Calculated properties

r2SCAN gives CaNiZn2 in Cmcm a volume of 18 Å³ per atom.
r2SCAN gives LiEu2Pd4Si3 in P-4m2 a volume of 18 Å³ per atom.
r2SCAN predicts that tetragonal ordered RhIn0.2Ga0.8 in P4/mmm has a volume of 14 Å³ per atom.
r2SCAN gives CaCuScS3 in Cmcm a volume of 19 Å³ per atom.
r2SCAN gives monoclinic Ga2S3 in P2_1/c a volume of 24 Å³ per atom. Experimentally, Ga2S3 (Cc) has a volume of 21.34 Å³/atom (294 K, diffraction).
r2SCAN predicts that rhombohedral LaPd2Zn in R-3m has a volume of 20 Å³ per atom.
r2SCAN predicts that tetragonal VPdCu in P4/nmm has a volume of 13 Å³ per atom.
r2SCAN+rVV10 predicts that monoclinic MnInTiTe3 in P2_1/m has a volume of 27 Å³ per atom.
r2SCAN gives orthorhombic Sc6IrAg5 in Immm a volume of 19 Å³ per atom.
r2SCAN+rVV10 predicts that monoclinic CuUBr6 in C2 has a volume of 31 Å³ per atom.
r2SCAN predicts that monoclinic Zr2Fe3Ni4 in C2/m has a volume of 13 Å³ per atom.
r2SCAN+rVV10 predicts that monoclinic KAcSnSe3 in P2_1/m has a volume of 35 Å³ per atom.